(110) B2 KF surface, film thickness 11.2 Å by LDA -> calculated energy band gap 4.88 eV; vs lab value: bulk KF (Fm-3m): band gap = 10.8 eV
(100) Cu₂BaP₂ surface in P4/nmm, film thickness 6.3 Å by r2SCAN -> calculated energy band gap 0.00 eV
Cu2Al, (001) film, about 11 Å thick, with Ag for the outermost Al by HISS -> calculated energy band gap 0.00 eV
Zn₂Ni₆Ge, (101̄0)-oriented film, about 12 Å thick, orientation given in the ordered crystal's axes, with gold in place of the outermost nickel by r2SCAN -> calculated energy band gap 0.00 eV
PdSrSi in P2₁3 by LDA -> calculated energy band gap 0.00 eV
(010) Zn₂Cd₃SeTe₄ surface in Imm2, film thickness 4.4 Å by HISS -> calculated energy band gap 2.71 eV
AgMo₆ in Fmmm by HSE06 -> calculated energy band gap 0.00 eV
(010) RhIrLa₂Mg₄ surface in Amm2, film thickness 8.3 Å by r2SCAN -> calculated energy band gap 0.00 eV